DFT results

According to DFT-PBE, VMo4B14 in P-6m2 has a volume of 8.4 Å³/atom.
According to DFT (r2SCAN), the gadolinium niobium nitride GdNbN₂ in P6₃/mmc, #194 has a volume of 12.4 Å³/atom.
According to r2SCAN+D4, ZrCl3 in Pnma has a volume of 23.6 Å³/atom. As measured, ZrCl3 (C2/m) has a volume of 40.84 Å³/atom (diffraction).
According to DFT-PBEsol, cubic BZO in Pm3̄m, #221 has a volume of 14.6 Å³/atom. When it is measured, the volume is 14.73 Å³/atom (diffraction).
At the r2SCAN+U level, NeFeF₃ in Pm3̄m, #221 shows a volume of 11.7 Å³/atom.
According to DFT (r2SCAN), the Au-Al compound Au₄Al in P4/mnc, #128 has a volume of 18.6 Å³/atom. Experiment gives Au4Al (P213) a volume of 16.59 Å³/atom (diffraction).
At the DFT (r2SCAN) level, BaSr2Ti2N5 in I4/mmm shows a volume of 16.2 Å³/atom.
According to DFT-PBE, lead(IV) oxide in Pnma, #62 has a volume of 13.3 Å³/atom. When PbO2 (P42/mnm) is measured, the volume is 13.87 Å³/atom (diffraction).
At the DFT (r2SCAN) level, CoMoO(PO₄) in C2/c, #15 shows a volume of 11.7 Å³/atom.
According to r2SCAN+rVV10, the radium thorium bromide RaThBr₆ in P4₂/mcm, #132 has a volume of 39.2 Å³/atom.
According to r2SCAN+rVV10, the rubidium yttrium oxide RbYO₂ in R3̄m, #166 has a volume of 16.9 Å³/atom.
At the DFT (r2SCAN) level, Cs2NiAs2 in Cmcm shows a volume of 32.4 Å³/atom.
According to DFT (r2SCAN), the lanthanum iron oxide La₃FeO in Pm3̄m, #221 has a volume of 25.3 Å³/atom.
At the r2SCAN+rVV10 level, NiMnI in P4/nmm shows a volume of 21.0 Å³/atom.
According to DFT (r2SCAN), barium monoferrite in C2/c, #15 has a volume of 15.6 Å³/atom. In experiments on BaFe2O4 (Cmc21), the volume is 15.47 Å³/atom (diffraction).
According to r2SCAN+rVV10, the magnesium indium iodide MgInI₄ in P222, #16 has a volume of 43.7 Å³/atom.
At the DFT (r2SCAN) level, the bismuth mercury fluoride Bi₂HgF₈ in R3̄m, #166 shows a volume of 13.4 Å³/atom.
According to DFT-PBE, the hafnium arsenide HfAs in P6₃/mmc, #194 has a volume of 20.4 Å³/atom.
According to DFT (r2SCAN), Li3Tc3Ir4Ag2 in P-6m2 has a volume of 14.5 Å³/atom.
According to DFT (r2SCAN), the sodium actinium oxide Na₃AcO₃ in Pm3̄m, #221 has a volume of 17.8 Å³/atom.
According to DFT (r2SCAN), the Na-Li-Pt-Zn compound NaLi₂Pt₂Zn₃ in R3m, #160 has a volume of 14.6 Å³/atom.
According to DFT (r2SCAN), the uranium iron phosphide UFe₂P₂ in I4/mmm, #139 (spin-restricted) has a volume of 13.2 Å³/atom.
According to DFT-PBE, the iridium tin antimonide Ir₄Sn₇Sb₆ in R3̄, #148 has a volume of 25.1 Å³/atom.
At the r2SCAN+rVV10 level, the Ba-Pt-Hg compound BaPtHg in P6₃/mmc, #194 shows a volume of 27.7 Å³/atom.